- SbAlP2 in Cm: MACE-MPA-0 (machine-learned potential) (remark: without LO-TO splitting) top optical phonon 380 cm⁻¹
- SnTiGe2O8 in Cmmm: DFT-PBEsol (remark: without LO-TO splitting) top optical phonon 786 cm⁻¹
- Al2ScN3 in P3m1, +3% uniaxial strain along [1-100]: DFT-PBEsol (remark: without LO-TO splitting) top optical phonon 791 cm⁻¹
- AlScLu2O6 in P4/mmm: DFT-PBEsol (remark: without LO-TO splitting) top optical phonon 888 cm⁻¹
- rock-salt TiN in Fm-3m, +1% uniaxial strain along [110], other dimensions held: GFN1-xTB (tight binding) (remark: without LO-TO splitting) top optical phonon 288 cm⁻¹
- 2H-silver, -3.6% biaxial strain in the (0001) plane: EAM (force field) (remark: without LO-TO splitting) top optical phonon 170 cm⁻¹
- PZT 50/50 in P4/mmm: SevenNet-l3i5 (machine-learned potential) (remark: without LO-TO splitting) top optical phonon 720 cm⁻¹
- 1T-tantalum disulfide, at 2 GPa: DFT (LDA) (remark: without LO-TO splitting) top optical phonon 392 cm⁻¹ [measured: TaS2 (2H, P63/mmc) at ambient pressure: highest zone-centre phonon 400 cm⁻¹ (Raman spectroscopy)]
- rock-salt barium sulfide, +1% uniaxial strain along [110]: PET-OMAD-S (machine-learned potential) (remark: without LO-TO splitting) top optical phonon 145 cm⁻¹ [measured: unstrained BaS (Fm-3m): highest zone-centre phonon 150 cm⁻¹ (infrared reflection TO mode)]
- SiGe in Pmma, -2% biaxial strain in the (010) plane: GFN1-xTB (tight binding) (remark: without LO-TO splitting) top optical phonon 463 cm⁻¹ [measured: Si0.5Ge0.5 (diamond-type random alloy, Fd-3m): highest zone-centre phonon 490 cm⁻¹ (film, 300 K, Raman scattering)]
- PdLi2O2 in Immm, +2% biaxial strain in the (100) plane: DFT-PBE (remark: without LO-TO splitting) top optical phonon 537 cm⁻¹
- GeSi3 in R3m, +0.75% biaxial strain in the (0001) plane: SevenNet-l3i5 (machine-learned potential) (remark: without LO-TO splitting) top optical phonon 433 cm⁻¹ [measured: Si0.75Ge0.25 (diamond-type random alloy, Fd-3m): highest zone-centre phonon 502 cm⁻¹ (film, 300 K, Raman scattering)]